Computed values

Ta2CSi (#166) / PBEsol / density of states within about 0.2 eV of the Fermi level: 0.660 states/eV per atom / mean Fermi velocity: 5.114 10⁵ m/s
AgCuCl2 (#156), ε_biax = +3.6% in the (0001) plane, all other strains zero / HSE06 / computed smallest direct gap: 2.071 eV
Al4P2AsSb (R3m) / MACE-MPA-0+D3(BJ) (machine-learned potential) / elastic constant C44: 31.78 GPa / Poisson's ratio (Hill average): 0.324 / Vickers hardness (empirical estimate): 5.196 GPa / longitudinal speed of sound in a polycrystal: 6.262 km/s / transverse speed of sound in a polycrystal: 3.193 km/s / elastic Debye temperature: 377.0 K
MgCdGe2O6 (#146) / PBEsol / computed band gap: 2.13 eV
Mg3ZnO4 (#221) / PBEsol / bulk modulus: 165 GPa
CSi3 (P3m1), -0.5% uniaxial strain along [0001] / GFN1-xTB (tight binding) (remark: without LO-TO splitting) / highest zone-center phonon frequency: 638 cm-1
CsLiH4SO5 (Cm), -1.5% biaxial strain in the (001) plane / LDA / computed band gap: 4.32 eV
CuNiTi2F11 (C2/m) / r2SCAN / net magnetic moment: 0.13 μB/atom
Li2AgSb (Fm-3m) / LDA / volume: 16.1 Å³/atom; vs measured: Li2AgSb (F-43m): volume 17.83 Å³/atom (diffraction)
Rb4CrPtF12 (#166) / HSE06 / largest spin moment on one atom: 1.733 μB
YSc2GaN4 (#139) / r2SCAN+D3(BJ) (remark: doubtful) / mean electronic relative permittivity: 9.078 / long-wavelength refractive index (mean over directions): 3.013
TaW2Cr2 (#139) / MACE-MPA-0 (machine-learned potential) / lowest optical phonon at the zone centre (negative if imaginary): 89.65 cm⁻¹
TiNbRu2 (#225) / PBEsol / bulk modulus: 246 GPa
LuAl3O6 (#146) / SevenNet-0 (machine-learned potential) (remark: without LO-TO splitting) / highest zone-center phonon frequency: 717 cm-1
Cu2ZnHfSe4 (#82) / MACE-MPA-0 (machine-learned potential) (remark: without LO-TO splitting) / highest zone-center phonon frequency: 223 cm-1
ZnGa6SiN8 (#111) / PET-OMat-S (machine-learned potential) / bulk modulus: 169 GPa
Rb4PdPtC4 (#12), sheared by +3% between the [010] and [100] axes / HSE06@PBE / computed band gap: 2.19 eV
HfWO5 (#31), -1.5% [100] uniaxial strain / RPBE / mean electron effective mass: 0.81 m_e
Lu6GaAlC2 (P4/mmm) / PET-OMat-S (machine-learned potential) (remark: without LO-TO splitting) / highest zone-center phonon frequency: 539 cm-1
TiWO5 (#107) / PBE (remark: doubtful) / hole mass (harmonic mean over directions): 1.417 m_e
LuTaO4 (Cmmm) / GW (G0W0 from PBE) (remark: doubtful: the result may have an error that comes from the set-up or the analysis) / computed band gap: 2.65 eV
In3GaPSb3 (#25), biaxial ε_∥ = +2.25%, (001) plane / MACE-MPA-0 (machine-learned potential) (remark: without LO-TO splitting) / highest zone-center phonon frequency: 271 cm-1
Hf2TiWO8 (#47), +1.6% [100] uniaxial strain / PBEsol / longest distance from O to its first shell of neighbours: 2.084 Å / mean transverse strain: -0.519 %
TaCrAlC (#164) / MACE-MPA-0 (machine-learned potential) / volume: 13.0 Å³/atom